When Si3GeS8 in I-42m is calculated with r²SCAN+D3(BJ), the cell length a is 4.784 angstrom, the length of lattice vector c is 22.09 angstrom, the density is 2.715 g/cm^3 and the average nearest-neighbor distance is 2.150 angstrom.
We ran r2SCAN meta-GGA on PbZnTe2 in R-3m (under 1.5 GPa pressure) and found that its cell length a is 4.252 angstrom, its length of lattice vector c is 21.45 angstrom, its density is 7.828 g/cm^3, its average nearest-neighbor distance is 2.966 angstrom, its shortest bond length from Te to its first coordination sphere is 2.888 angstrom and its maximum first-shell bond length around tellurium is 3.201 angstrom.
Experimentally, C4H5NO3 (P212121) has a = 5.427, b = 7.242, c = 12.445 Å (133 K, diffraction, on the paper's own axes). When C4H5NO3 in P212121 is calculated with HSE06+D3, the cell length a is 5.459 angstrom, the cell parameter along the b axis is 7.246 angstrom, the length of lattice vector c is 12.16 angstrom, the density is 1.589 g/cm^3, the average nearest-neighbor distance is 1.135 angstrom and the shortest bond length from H to its first coordination sphere is 1.002 angstrom.
We ran PBE+U on Mg4Fe6MoO16 in Fmm2 and found that its cell length a is 13.12 angstrom, its cell parameter along the b axis is 13.16 angstrom and its length of lattice vector c is 9.283 angstrom.
When Cd2Zn4STe2Se3 in Cm ((001) in-plane biaxial strain of -2%) is calculated with HSE06 hybrid DFT, the cell length a is 21.41 angstrom, the cell parameter along the b axis is 4.128 angstrom, the length of lattice vector c is 7.358 angstrom, the density is 5.449 g/cm^3, the average nearest-neighbor distance is 2.477 angstrom and the shortest bond length from S to its first coordination sphere is 2.323 angstrom.
We ran r2SCAN meta-GGA on CaLa2CoBi in Imma and found that its cell length a is 7.530 angstrom, its cell parameter along the b axis is 10.26 angstrom, its length of lattice vector c is 7.611 angstrom, its density is 6.620 g/cm^3, its average nearest-neighbor distance is 2.826 angstrom and its shortest bond length from Bi to its first coordination sphere is 3.706 angstrom.
When MoCr2Ge in Ama2 ((010) in-plane biaxial strain of -2%) is calculated with r2SCAN meta-GGA, the cell length a is 4.565 angstrom, the cell parameter along the b axis is 6.769 angstrom, the length of lattice vector c is 6.537 angstrom, the density is 8.963 g/cm^3, the average nearest-neighbor distance is 2.376 angstrom and the shortest bond length from Mo to its first coordination sphere is 2.338 angstrom.
Measurements on unstrained KCu4S3 (KCu4S3 type, P4/mmm) find a = 3.899, c = 9.262 Å. Measurements on unstrained KCu4S3 (tetragonal, P4/mmm) find a density of 4.565 g/cm³ (X-ray density). When KCu4S3 in P4/mmm ((001) in-plane biaxial strain of -2%) is calculated with r2SCAN meta-GGA, the cell length a is 3.774 angstrom, the length of lattice vector c is 9.552 angstrom, the density is 4.754 g/cm^3, the average nearest-neighbor distance is 2.434 angstrom, the shortest bond length from Cu to its first coordination sphere is 2.290 angstrom and the maximum first-shell bond length around copper is 3.074 angstrom.
We ran r2SCAN meta-GGA on Pt5AgSi in P4/mmm and found that its cell length a is 3.924 angstrom, its length of lattice vector c is 7.105 angstrom, its density is 16.87 g/cm^3 and its average nearest-neighbor distance is 2.536 angstrom.
We ran HSE06 hybrid DFT on Cs2SiS3 in C2/m (+1% [100] uniaxial strain) and found that its cell length a is 14.08 angstrom, its cell parameter along the b axis is 7.215 angstrom, its length of lattice vector c is 10.16 angstrom, its density is 3.124 g/cm^3, its average nearest-neighbor distance is 2.572 angstrom and its shortest bond length from S to its first coordination sphere is 2.072 angstrom.
We ran r2SCAN meta-GGA on Pb6SSe4Te in Cm (at 4.5 GPa) and found that its cell length a is 22.24 angstrom, its cell parameter along the b axis is 4.282 angstrom, its length of lattice vector c is 7.395 angstrom, its density is 8.599 g/cm^3, its average nearest-neighbor distance is 2.997 angstrom and its avg. NN distance at the Pb site (6 neighbors) is 3.027 angstrom.
We ran r2SCAN meta-GGA on Ta5Ru in C2/m ((001) in-plane biaxial strain of -1.5%) and found that its cell length a is 10.18 angstrom, its cell parameter along the b axis is 3.198 angstrom, its length of lattice vector c is 6.587 angstrom, its density is 16.44 g/cm^3, its average nearest-neighbor distance is 2.770 angstrom and its shortest bond length from Ta to its first coordination sphere is 2.753 angstrom.